Computed values

Task: estimate the r2SCAN meta-GGA result for MoCoGe (F4̄3m).
Answer: crystal density 8.61 g/cm³, energy relative to the most stable decomposition products 125 meV per atom, energy of cohesion 4.74 eV per atom and total density of states (TDOS) at E_F 1.06 per eV per atom

Task: estimate the HSE06 hybrid DFT result for CsYW₂O₈ (P2/c).
Answer: computed E_g^dir 5.36 eV, crystal density 5.99 g/cm³ and energy relative to the most stable decomposition products 14 meV per atom

Q: What does r2SCAN+rVV10 give for Na5Ti3O8 (R-3m)?
A: The V/N is 10.6 Å^3/atom.

Q: What does DFT (PBE) give for HgTe (F4̄3m)?
A: The V/N is 36.8 Å^3/atom.
As measured, HgTe (F-43m) has a volume of 33.70 Å³/atom (diffraction).

Q: What does r2SCAN+U+rVV10 give for NaMnO₂ (P2₁/c)?
A: The V/N is 10.5 Å^3/atom.
As measured, NaMnO2 (C2/m) has a volume of 10.70 Å³/atom (diffraction).

Q: What does r2SCAN meta-GGA give for LaPdAs (P63/mmc)?
A: The crystal density is 7.90 g/cm³, the energy of cohesion is 5.03 eV per atom and the total density of states (TDOS) at E_F is 0.13 per eV per atom.

Q: What does DFT (PBE) give for Gd4Ir7Si6 (Im-3m)?
A: The formation energy per atom is -0.97 eV per atom.

Q: What does r2SCAN meta-GGA give for Lu₆MnTe₂ (P6̄2m)?
A: The crystal density is 9.91 g/cm³, the energy relative to the most stable decomposition products is -7 meV per atom, the energy of cohesion is 4.38 eV per atom and the total density of states (TDOS) at E_F is 0.57 per eV per atom.